Ti2GeC MAX phase (space group P63/mmc) / GGA-PBEsol / polycrystalline shear modulus G: 116 GPa / E_iso: 282 GPa / polycrystalline Poisson's ratio ν: 0.221 / C11: 308 GPa / C12: 83.2 GPa / C13: 107 GPa
Mn2Al3Si3O11(OH)3 (space group P21/m) / vdW-DF2 / polycrystalline shear modulus G: 69.6 GPa / E_iso: 175 GPa / polycrystalline Poisson's ratio ν: 0.260 / C11: 197 GPa / C12: 77.4 GPa / C13: 76.6 GPa
antifluorite sodium sulfide (space group Fm-3m) / GGA-PBEsol / polycrystalline shear modulus G: 18.4 GPa / E_iso: 45.7 GPa / polycrystalline Poisson's ratio ν: 0.241 / C11: 55.4 GPa / C12: 16.4 GPa / C13: 16.4 GPa [observed: C11 81.4 GPa (antifluorite), C12 33.4 GPa (antifluorite)]
H-phase Ti2AlC / MS2 / polycrystalline shear modulus G: 126 GPa / E_iso: 293 GPa / polycrystalline Poisson's ratio ν: 0.168 / C11: 327 GPa / C12: 63.5 GPa / C13: 63.1 GPa [observed: shear modulus 119 GPa (MAX phase, hexagonal), Young's modulus 277 GPa (polycrystal, ultrasonic speeds of sound), Poisson's ratio 0.19]
skutterudite rhodium triarsenide / r2SCANh / polycrystalline shear modulus G: 88.9 GPa / E_iso: 218 GPa / polycrystalline Poisson's ratio ν: 0.228 / C11: 261 GPa / C12: 70.1 GPa / C13: 70.1 GPa
trippkeite copper(II) metaarsenite / r²SCAN / polycrystalline shear modulus G: 16.9 GPa / E_iso: 43.7 GPa / polycrystalline Poisson's ratio ν: 0.291 / C11: 34.3 GPa / C12: 27.2 GPa / C13: 17.8 GPa
β-potassium sulfate / PBE0 / polycrystalline shear modulus G: 14.0 GPa / E_iso: 36.2 GPa / polycrystalline Poisson's ratio ν: 0.290 / C11: 51.9 GPa / C12: 19.2 GPa / C13: 17.9 GPa [observed: shear modulus 17.4 GPa, Young's modulus 44.1 GPa, Poisson's ratio 0.27]
bcc sodium / r2SCAN+D4 / polycrystalline shear modulus G: 2.93 GPa / E_iso: 7.80 GPa / polycrystalline Poisson's ratio ν: 0.332 / C11: 8.8 GPa / C12: 7.2 GPa / C13: 7.2 GPa [observed: shear modulus 2.53 GPa, Young's modulus 6.8 GPa (bcc), Poisson's ratio 0.32 (polycrystal), C11 7.3 GPa (cubic, single crystal, 298 K, adiabatic), C12 6.33 GPa (bcc)]
alpha-ferric oxide (space group R-3c) / DFT-LDA / polycrystalline shear modulus G: 125 GPa / E_iso: 330 GPa / polycrystalline Poisson's ratio ν: 0.320 / C11: 447 GPa / C12: 205 GPa / C13: 257 GPa [observed: shear modulus 93 GPa (trigonal, polycrystal, 293 K, isotropic average from single-crystal data), Young's modulus 275 GPa (hematite), Poisson's ratio 0.318 (hematite, sample density 5.007 g/cm3, from sound velocities), C11 355.9 GPa (single crystal, 298 K, ultrasonic)]
cubic barium fluoride (space group Fm-3m) / AM05 / polycrystalline shear modulus G: 25.0 GPa / E_iso: 65.5 GPa / polycrystalline Poisson's ratio ν: 0.307 / C11: 91.1 GPa / C12: 39.4 GPa / C13: 39.4 GPa [observed: shear modulus 25.5 GPa (298 K, ultrasonic pulse superposition), Young's modulus 65.6 GPa (295 K, Hill average of single-crystal elastic constants), Poisson's ratio 0.31 (cubic, 293 K, polycrystal average from single-crystal data), C11 90.7 GPa (frankdicksonite, single crystal, 298 K), C12 41.1 GPa (at 300 K, by ultrasonic pulse echo, on a single crystal)]
rock-salt CaSe (space group Fm-3m) / SCAN / polycrystalline shear modulus G: 36.4 GPa / E_iso: 88.7 GPa / polycrystalline Poisson's ratio ν: 0.220 / C11: 118 GPa / C12: 20.1 GPa / C13: 20.1 GPa
CaPtO3 (space group Cmcm) / r²SCAN / polycrystalline shear modulus G: 80.5 GPa / E_iso: 209 GPa / polycrystalline Poisson's ratio ν: 0.295 / C11: 373 GPa / C12: 102 GPa / C13: 69.3 GPa
cubic Laves phase ZrCr2 / B3LYP / polycrystalline shear modulus G: 39.4 GPa / E_iso: 102 GPa / polycrystalline Poisson's ratio ν: 0.297 / C11: 176 GPa / C12: 44.8 GPa / C13: 41.6 GPa
rock-salt rubidium fluoride / vdW-DF-cx / polycrystalline shear modulus G: 14.3 GPa / E_iso: 36.3 GPa / polycrystalline Poisson's ratio ν: 0.270 / C11: 58.1 GPa / C12: 10.4 GPa / C13: 10.4 GPa [observed: shear modulus 12.74 GPa (rock salt, single crystal, 300 K, Hill average from single-crystal constants, ultrasonic pulse), Young's modulus 33.35 GPa (NaCl structure, polycrystal, 298 K, Voigt-Reuss-Hill average of single-crystal constants, from single-crystal elastic constants), Poisson's ratio 0.299 (rock salt, 295 K, Hill average of single-crystal constants, ultrasonic pulse), C11 55.09 GPa (NaCl type, single crystal, 300 K, adiabatic), C12 13.95 GPa (300 K)]
rock-salt silver bromide / r²SCAN / polycrystalline shear modulus G: 10.1 GPa / E_iso: 28.2 GPa / polycrystalline Poisson's ratio ν: 0.396 / C11: 66.3 GPa / C12: 35.0 GPa / C13: 35.0 GPa [observed: shear modulus 8.78 GPa (rock salt, single crystal, 300 K, Hill average of measured single-crystal constants, ultrasonic pulse), Young's modulus 25.3 GPa, Poisson's ratio 0.397 (NaCl type, polycrystal, Voigt average from single-crystal elastic constants), C11 56.3 GPa (bromyrite, single crystal, 299 K), C12 33 GPa (rock-salt, single crystal, 300 K)]
niobium triselenide (space group P21/m) / PBE+D3 / polycrystalline shear modulus G: 29.3 GPa / E_iso: 73.8 GPa / polycrystalline Poisson's ratio ν: 0.261 / C11: 67.2 GPa / C12: 21.7 GPa / C13: 33.1 GPa [observed: Young's modulus 250 GPa (298 K, along chain axis, vibrating reed)]
scheelite-type BaMoO4 (space group I41/a) / r2SCAN+D3 / polycrystalline shear modulus G: 26.3 GPa / E_iso: 69.8 GPa / polycrystalline Poisson's ratio ν: 0.324 / C11: 101 GPa / C12: 59.8 GPa / C13: 47.0 GPa
NaCl-type cesium hydride / r2SCANh / polycrystalline shear modulus G: 6.72 GPa / E_iso: 16.4 GPa / polycrystalline Poisson's ratio ν: 0.221 / C11: 24.7 GPa / C12: 2.3 GPa / C13: 2.3 GPa
layered lithium cobalt oxide (space group R-3m) / BLYP / polycrystalline shear modulus G: 75.0 GPa / E_iso: 190 GPa / polycrystalline Poisson's ratio ν: 0.270 / C11: 332 GPa / C12: 92.6 GPa / C13: 55.0 GPa [observed: shear modulus 80 GPa (pulse-echo ultrasound), Young's modulus 198 GPa (pulse-echo ultrasound), Poisson's ratio 0.24 (pulse-echo ultrasound)]
ZnSO4·7H2O (space group P212121) / r²SCAN / polycrystalline shear modulus G: 11.3 GPa / E_iso: 29.8 GPa / polycrystalline Poisson's ratio ν: 0.319 / C11: 39.5 GPa / C12: 22.6 GPa / C13: 21.9 GPa
matlockite-type BaClF (space group P4/nmm) / B3LYP / polycrystalline shear modulus G: 18.4 GPa / E_iso: 47.9 GPa / polycrystalline Poisson's ratio ν: 0.305 / C11: 69.2 GPa / C12: 21.8 GPa / C13: 32.3 GPa [observed: C11 71.9 GPa (sound velocities), C12 28.2 GPa (sound velocities), C13 31.9 GPa (sound velocities)]
dysprosium vanadate (space group I41/amd) / vdW-DF-cx / polycrystalline shear modulus G: 51.7 GPa / E_iso: 138 GPa / polycrystalline Poisson's ratio ν: 0.337 / C11: 259 GPa / C12: 50.6 GPa / C13: 86.8 GPa [observed: C11 242 GPa, C12 50 GPa (tetragonal I4_1/amd, 298 K, Brillouin scattering)]